MoLiNa₂F₆ [Fm-3m] by LDA (VWN) → net moment 0.30 μB per atom
BiNiBaO₆ [P312] by DFT-PBEsol → energy of formation -1.19 eV per atom
hafnium indium carbide (Hf₂InC) [R-3m] by DFT-PBEsol → density of states within about 0.2 eV of the Fermi level 0.236 states/eV per atom, mean Fermi velocity 6.286 10⁵ m/s
Mg₃Be₂Se₅ [R3m] by hybrid DFT (HSE06) (remark: without LO-TO splitting) → top optical phonon 554 cm⁻¹
Pt₃PdZr₄Ge₄ [P-43m] by hybrid DFT (HSE06) → volume 19.3 Å³ per atom
zinc-blende ZnSe [F-43m], -3% uniaxial strain along [001] by r2SCAN+D3(BJ)-ATM → static permittivity 9.3 [lab value: unstrained ZnSe (F-43m): static permittivity = 8.8]
PbCa₄TeSe₄ [I4/m] by DFT-PBEsol → elastic constant C13 15.87 GPa, elastic constant C33 116.9 GPa, elastic constant C44 21.14 GPa, Poisson's ratio (Hill average) 0.249, longitudinal speed of sound in a polycrystal 4.262 km/s, transverse speed of sound in a polycrystal 2.465 km/s
CsVS2 [C2/c] by PBEsol+DMFT → largest lasting moment of a d shell in the paramagnet 0.775 μB, largest instantaneous moment of a d shell 1.843 μB, mass enhancement of the quasiparticles 1.961
WMoS3Se [P3m1], +3.6% uniaxial strain along [0001], other dimensions held by HSE06+D3(BJ) → calculated band gap 1.23 eV
LaKO₂ [P6₃/mmc] by DFT (r2SCAN) → lowest optical phonon at the zone centre (negative if imaginary) 36.58 cm⁻¹, mean electronic relative permittivity 3.466, long-wavelength refractive index (mean over directions) 1.862, birefringence (extraordinary less ordinary index) -0.194
BiAgEu [P6₃mc] by mBEEF → volume 27.8 Å³ per atom [lab value: BiAgEu (P63/mmc): volume = 27.94 Å³/atom (diffraction)]
MgZnSe2 [Pmc21] by DFT-PBEsol → lowest optical phonon at the zone centre (negative if imaginary) 47.36 cm⁻¹, mean electronic relative permittivity 5.873, mean lattice thermal conductivity at 300 K 9.776 W/(m K), mean lattice thermal conductivity at 300 K with a single isotope of each element 10.18 W/(m K), long-wavelength refractive index (mean over directions) 2.423
face-centered cubic silver, +2% uniaxial strain along [110] by PET-MAD-S 1.6 (machine-learned potential) → energy relative to the unstrained cell 1.621 meV/atom, uniaxial stress, positive in tension 1.408 GPa
chalcopyrite copper indium sulfide [I-42d], -2% biaxial strain in the (100) plane by DFT-PBEsol → volume 20.5 Å³ per atom [lab value: unstrained CuInS2 (I-42d): volume = 21.04 Å³/atom (diffraction)]
LaNiSi [Fdd2] by hybrid DFT (HSE06) → volume 20.3 Å³ per atom
Hf2SnAs3 [P-4m2] by SevenNet-0 (machine-learned potential) → shear modulus (Hill average) 20.07 GPa, Young's modulus (Hill average) 56.79 GPa, elastic constant C11 142.4 GPa, elastic constant C12 120.8 GPa, elastic constant C13 75.84 GPa, elastic constant C33 173.1 GPa
NiMn₂Cr [P4/mmm], +0.75% uniaxial strain along [100] by DFT (r2SCAN) (remark: doubtful) → lattice constant c 5.809 Å, density 6.985 g/cm³, mean distance to the nearest neighbour 2.559 Å, shortest distance from Ni to its first shell of neighbours 2.544 Å, longest distance from Ni to its first shell of neighbours 3.022 Å, mean transverse strain -0.267 %
Ni₂BaAs₂ [C2/m] by rSCAN → density of states within about 0.2 eV of the Fermi level 0.614 states/eV per atom
K₃RbPo₂ [P-4m2] by DFT-PBEsol → mean electronic relative permittivity 3.945, long-wavelength refractive index (mean over directions) 1.986
BiSn₂Zn₂P₂As [C2] by PET-MAD-S 1.6 (machine-learned potential) → shear modulus (Hill average) 30.19 GPa, Young's modulus (Hill average) 76.91 GPa, highest zone-centre vibration of the computed cell 308.6 cm⁻¹, energy of mixing from Zn2Sn2P3As and Zn2Sn2Bi3As in the C2 structure 38.64 meV/atom, Poisson's ratio (Hill average) 0.274, longitudinal speed of sound in a polycrystal 4.112 km/s
VZrHf₂N₄ [P-6m2] by TM → volume 10.9 Å³ per atom
Si₃GeCl₈ [Pm] by rVV10 → bulk modulus 13 GPa
In₃Tl₂P₃S₃ [Pm] by DFT-PBEsol → calculated band gap 0.25 eV
In6P3SbAs2 [Cm] by MACE-MPA-0 (machine-learned potential) → shear modulus (Hill average) 22.91 GPa, Young's modulus (Hill average) 60.40 GPa, Poisson's ratio (Hill average) 0.318, Vickers hardness (empirical estimate) 3.459 GPa, longitudinal speed of sound in a polycrystal 4.136 km/s, transverse speed of sound in a polycrystal 2.135 km/s
3C-silicon carbide [F-43m], +1% biaxial strain in the (111) plane by MACE-MPA-0 (machine-learned potential) → energy relative to the unstrained cell 3.704 meV/atom, mean in-plane stress, positive in tension 5.543 GPa
Ge₃S₄Te₂ [P3m1] by sX-LDA → density of states within about 0.2 eV of the Fermi level 0.410 states/eV per atom
CoPd₇ [Fm-3m] by DFT (r2SCAN) → volume 14.6 Å³ per atom
PbRb₂Sb₂ [Ibam] by DFT-PBEsol → lowest optical phonon at the zone centre (negative if imaginary) 29.97 cm⁻¹
Ga3PSb2 [I-4m2], at 1 GPa by DFT (r2SCAN) → change in volume -1.550 %
MgRuPb2O6 [C2/m] by DFT-PBEsol → bulk modulus 136 GPa
Zr3InN [Pm-3m] by DFT-PBEsol → energy of formation -0.99 eV per atom
Mo₂Ta [Cmcm] by r2SCAN+rVV10 (remark: doubtful: it includes the strain energy of another functional's geometry) → energy of formation -0.17 eV per atom